compound & symmetry & case & experimental value & functional & net magnetic moment μ [μB per atom] \\
\hline
LaBiFe2O6 & R3 & ferromagnetic order & - & rVV10+U & 1.0 \\
L12 Pd3Fe & - & - & saturation moment per atom 1 μB (Cu3Au type, approximate value) & SCAN & 1.1 \\
CoNiCu2 & P4mm & - & - & RPBE & 0.5 \\
MnCoAl2 & P4/mmm & -1.2% isotropic strain within the (110) plane & - & GGA-PBEsol & 0.4 \\
CoCu & R-3m & - & - & MS2 & 0.9 \\
Co3Pd & C2/m & fixed Co3Cu cell & - & BLYP & 1.3 \\
PdNi5 & P-6m2 & - & - & LDA (VWN) & 0.6 \\
CdNi3O4 & C2/m & [100]–[001] shear strain: +1.5% & - & GGA-PBE & 0.0 \\
MnSb & F-43m & - & MnSb (NiAs type, P63/mmc): saturation moment per atom 1.8 μB (slight Mn excess) & GGA-PBEsol & 2.0 \\
Ca3NiTa2O9 & P-3m1 & - & - & PBE+U & 0.1 \\
FeCoPdNi & Pmmm & - & Fe0.25Co0.25Ni0.25Pd0.25 (alloy, Fm-3m): saturation moment per atom 1.458 μB (50 K, isothermal magnetization curve) & GGA-PBE & 1.4 \\
L11 CoPt & R-3m & - & CoPt (P4/mmm): saturation moment per atom 1.2 μB (magnetization) & GGA-PBE & 1.1 \\